DFT results

compound; space group; case; method; calculated energy band gap [eV]; experiment
corundum-type Ga2O3; -; -; PBE; 2.8; band gap = 5.1 eV (α, corundum)
ordered Hf0.5Ti0.5O2; Pc, No. 7; -; r2SCAN; 2.9; Hf0.5Ti0.5O2 (orthorhombic, Pbcn): optical gap = 3.42 eV (film, annealed, indirect allowed transition, XPS Hf:Ti 0.38:0.62, optical absorption)
Ni4GeSi3; Pm; +2.4% biaxial strain in the (001) plane; PBEsol; 0.0; -
ZrTiSi4; Amm2; -3.6% biaxial strain in the (100) plane; PW91; 0.0; -
In2Al2As2SbP; Pm, No. 6; +2% biaxial strain in the (100) plane; HSE06; 1.0; -
wurtzite ZnS; -; +0.5% uniaxial strain along [0001]; MS2; 2.5; unstrained ZnS (P63mc): band gap = 3.87 eV
Pt5Ni3; Cmm2, No. 35; +2% biaxial strain in the (100) plane, other dimensions held; LDA; 0.0; -
AgZn2GaO4; P2/m, No. 10; at 6 GPa; LDA; 0.8; -